Sr2TiPbO6 [Amm2, no. 38], at p = 12 GPa by MS2 → calculated energy gap 1.3 eV
CaMgH4 [P21/m, no. 11] by GW (G0W0 from PBEsol) → calculated energy gap 4.1 eV
ordered InP0.5As0.5 [P-4m2, no. 115], sheared by +4.5% between the [001] and [100] axes by r2SCAN → calculated energy gap 0.4 eV
CoNiGeSi [Pmm2] by LAK → calculated energy gap 0.0 eV
ZnCd2WN4 [Pc, no. 7] by GLLB-SC → calculated energy gap 2.6 eV
Ac2ZnSn [Fm-3m, no. 225], +1% biaxial strain parallel to (001) by PBEsol → calculated energy gap 0.0 eV
H2HgSiO4 [Pmc21, no. 26] by HSE06@PBE → calculated energy gap 2.3 eV
Pb5SiC2 [P3m1, no. 156], +1.5% biaxial strain parallel to (0001) by r2SCAN → calculated energy gap 0.0 eV
defect chalcopyrite cadmium gallium telluride by PBE → calculated energy gap 1.1 eV
TaMo3S5Te3 [Pm, no. 6], ε_[100] = +1.6%, uniaxial by LDA → calculated energy gap 0.0 eV
InAu2Sb [P-6m2, no. 187] by vdW-DF-cx → calculated energy gap 0.0 eV
AlBN2 [P3m1, no. 156] by GW (G0W0 from LDA) → calculated energy gap 5.7 eV
CuTe (copper monotelluride) [P63/mmc, no. 194], at p = 2.5 GPa by optB88-vdW → calculated energy gap 0.0 eV
HgSO4 (mercuric sulfate) [F-43m, no. 216], at p = 2 GPa by PBE+SOC → calculated energy gap 2.2 eV; vs measured: HgSO4 (Pmn21) at ambient pressure: band gap 4.13 eV (298 K, UV-Vis-NIR transmittance)
In2AlSb3 [C2221, no. 20] by PBE0 → calculated energy gap 1.5 eV
ZrPtS2Se2, sheet by GFN1-xTB (tight binding) → calculated energy gap 0.6 eV